## Fe4CoNi2 (Fmm2)
PET-OMat-S (machine-learned potential) results
average volume per atom: 11.3 A^3/atom

## tantalum gallium nitride Ta3Ga2N (P4132, no. 213)
DFT-PBEsol results
average volume per atom: 14.0 A^3/atom

## cadmium mercury telluride Cd4HgTe5 (I-4m2, no. 119)
MACE-MPA-0 (machine-learned potential) results
average volume per atom: 36.9 A^3/atom

## calcium rhodium gallium silicide CaRh2GaSi (I4mm, no. 107)
SevenNet-l3i5 (machine-learned potential) results
average volume per atom: 17.8 A^3/atom

## GdSeO3Cl (Pnma, no. 62)
MACE-MPA-0 (machine-learned potential) results
average volume per atom: 19.5 A^3/atom

## FePt4 (I4/m)
HSE12 results
average volume per atom: 14.9 A^3/atom

## SrZnAsF (P4/nmm, no. 129)
DFT-r2SCAN results
average volume per atom: 19.2 A^3/atom

## Mg5Se3STe (Cm, no. 8)
DFT-PBEsol results
average volume per atom: 20.8 A^3/atom

## Li5AgO4 (C2/m)
DFT-HSE06 results
average volume per atom: 10.1 A^3/atom

## δ-LiAlO2
DFT-PBEsol results
average volume per atom: 7.8 A^3/atom
experiment: LiAlO2 (P41212): volume = 10.52 Å³/atom (diffraction)

## Mg4NiRhCo2Sb4 (I222)
DFT-PBEsol results
average volume per atom: 18.2 A^3/atom

## potassium cadmium zinc arsenide KCd2Zn2As3 (R-3m, no. 166)
DFT-r2SCAN results
average volume per atom: 24.4 A^3/atom